DFT results

CdAlSbTe (Pmn21), (010) surface, slab: large | the study of adsorption in HSE06+D4 (starting from r²SCAN+rVV10's structures) (remark: at this coverage) | ΔE<sub>ads</sub> of H (HSE06-D4): 1.65 eV
orthorhombic copper cadmium germanium sulfide | an optimally tuned hybrid with spin-orbit coupling | theoretical band gap: 1.9 eV; vs observed: band gap 2.05 eV (orthorhombic wurtzite-like, quoted from earlier experiment)